First-principles data

At the r2SCAN meta-GGA level, Fe7CoN2 (I4/mmm) (remark: doubtful: two programs disagree under PBEsol) shows a net moment of 2.06 μB/atom.
According to SOGGA11, rhombohedral vanadium trioxide (+0.8% uniaxial deformation along [0001]) has a net moment of 0.46 μB/atom.
At the LDA+U level, FeVF6 (Fm-3m) (remark: not the ground state; doubtful: the cells may be in different spin or electronic states, so their differences needn't come from the stated change) shows a net moment of 0.85 μB/atom.
According to r2SCAN meta-GGA, VPd5 (Cmmm) has a net moment of 0.23 μB/atom.
At the HSE06 hybrid DFT level, manganese nickel nitride (Mn3NiN) (P-4m2) shows a net moment of 0.00 μB/atom.
According to r2SCAN meta-GGA, Ag2Fe2SeTe3 (C2) (remark: not the ground state) has a net moment of 1.08 μB/atom.
At the r²SCAN+SOC level, Cs2MoCl4Br2 (I4/mmm) shows a net moment of 0.22 μB/atom.
According to OFR2, ferrous selenide (FeSe) (P63/mmc) has a net moment of 1.18 μB/atom.
According to PBEsol+SOC, BaCu3O4 (Cmmm) has a net moment of 0.06 μB/atom.
At the HSE06 hybrid DFT level, Ca2Co3Au (R-3m) (+2% biaxial strain in the (10-10) plane, other dimensions held) shows a net moment of 0.74 μB/atom.
At the TPSS level, manganese(II) hexafluorotitanate (MnTiF6) (Fm-3m) shows a net moment of 0.62 μB/atom.
According to HSE06 hybrid DFT, NiMn (R-3m) has a net moment of 2.42 μB/atom.
According to HSE06 hybrid DFT, D022 VPd3 (I4/mmm) ((001) plane strained biaxially by -2%) (remark: doubtful: the run may have ended in a false, metastable or unconverged electronic or spin state) has a net moment of 0.29 μB/atom.
According to r2SCAN meta-GGA, AlB2-type chromium diboride (strained +2.25% in shear between [1-100] and [11-20]) has a net moment of 0.67 μB/atom.
According to r2SCAN meta-GGA, MnAu4 (I4/m) has a net moment of 0.87 μB/atom. In experiments on MnAu4 (I4/m), the net moment is 0.82 μB/atom (at 4 K, by SQUID magnetometry, on a polycrystal).
At the r²SCAN+SOC level, γ′-tetracobalt nitride shows a net moment of 1.35 μB/atom.
At the PBEsol+SOC level, La6MnZnN2 (I4/mmm) ((110) plane strained biaxially by +2.4%) shows a net moment of 0.37 μB/atom.
According to r2SCAN meta-GGA, NiCrF6 (R-3) has a net moment of 0.00 μB/atom.
According to HSE12s, Mn3HgTe4 (P1) (+3% uniaxial deformation along [010]) has a net moment of 0.00 μB/atom.
According to HSE06 hybrid DFT, RuNiCu (P4mm) (remark: doubtful: it relaxed to a cell whose proportions differ from the given one's by over 8%) has a net moment of 0.91 μB/atom.
At the DFT (PBEsol) level, BaMn2Sb2 (I4/mmm) (+3% uniaxial deformation along [100]) (remark: not the ground state) shows a net moment of 1.44 μB/atom.
At the r2SCAN meta-GGA level, Ca2MnSeO6 (I4/m) (remark: not the ground state) shows a net moment of 0.30 μB/atom.
At the DFT (PBEsol) level, NiPd (R-3m) shows a net moment of 0.51 μB/atom.
At the DFT (PBEsol) level, FeIr3 (P4/mmm) ((110) plane strained biaxially by +1.2%) shows a net moment of 0.00 μB/atom.